Calculated properties

| Crystal | Symmetry | System | Functional | Remark | Calculated VBM–CBM gap [eV] | measured |
|---|---|---|---|---|---|---|
| Sn2AuIrZr2 | R3m, #160 | (11-20) facet, slab thickness = 11.3 Å | DFT (LDA) | - | 0.00 | - |
| BiCl2F | P4/mmm, #123 | - | DFT-PBEsol | - | 1.28 | - |
| Al2PbO4 | Ama2, #40 | - | HSE06@PBE | - | 5.20 | - |
| CoSBr | Pmmn | sheet, 2 layers | DFT-r2SCAN | doubtful: so small a gap may close between the k-points | 0.10 | - |
| Bi2Ca2Sr2O | Imm2, #44 | - | PBE+D3 | - | 0.82 | - |
| SbP2 | P21/m, #11 | free-standing 2D crystal, 2-layer-thick film | DFT (LDA) | - | 0.00 | - |
| Sc2Te3 | R-3m, #166 | free-standing 2D crystal, 3-layer-thick film | r2SCAN+rVV10 | - | 0.54 | - |
| PbSeO3 | P21/m, #11 | free-standing 2D crystal, 1 ML | PBE0@PBE | - | 5.61 | bulk PbSeO3 (P21/m): band gap = 3.17 eV |
| Zn2Mg2SiGeO8 | Cm, #8 | - | DFT-r2SCAN | - | 3.43 | - |
| beta-Si3N4 | P63/m, #176 | (0001) facet, slab thickness = 7.3 Å | PBEsol+D3(BJ) | - | 1.83 | bulk Si3N4 (amorphous): band gap = 5.0 eV (stoichiometric) |
| Sn2VSc | Pmn21, #31 | (100) facet, slab thickness = 4.2 Å | DFT-r2SCAN | - | 0.00 | - |
| Al2Hf4CN | P-3m1, #164 | - | DFT-PBE | - | 0.00 | - |
| InGa3P2As2 | Pm | - | DFT-r2SCAN | - | 1.01 | - |
| fcc Sn | - | (110) facet, slab thickness = 8.5 Å | BLYP | - | 0.00 | bulk Sn (α): band gap = 0.0 eV (0 K, direct) |
| BiSb5Se2Te7 | Cm | sheet, 2 layers | r2SCAN+D3(BJ) | - | 0.55 | - |
| KRbS3 | Cmc21, #36 | (100) facet, slab thickness = 14.7 Å | SCAN | - | 1.70 | - |
| PtZrP2F2 | Pm, #6 | - | DFT (LDA) | - | 0.00 | - |
| W3TaTi2 | P3m1, #156 | (11-20) facet, slab thickness = 9.0 Å | DFT-r2SCAN | - | 0.00 | - |
| TlCsCl3 | Fm-3m, #225 | - | HSE06@PBE | - | 1.62 | TlCsCl3 (double perovskite): band gap = 2.5 eV (indirect) |
| CoIrSi2 | P21, #4 | - | vdW-DF | - | 0.00 | - |
| Al2In3As2Sb3 | Imm2, #44 | (100) facet, slab thickness = 4.4 Å | DFT-r2SCAN | - | 1.22 | - |
| SnNbS2Se2 | Pm, #6 | free-standing 2D crystal, 1 ML | rev-vdW-DF2 | - | 0.00 | - |
| Nb2WVO8 | Cmm2 | (010) surface, 10.2 Å film | DFT-HSE06 | not the ground state | 0.00 | - |
| orthorhombic CoTe2 | Pnnm, #58 | - | DFT-HSE06 | - | 0.00 | band gap = 0 eV (a metal, no gap) |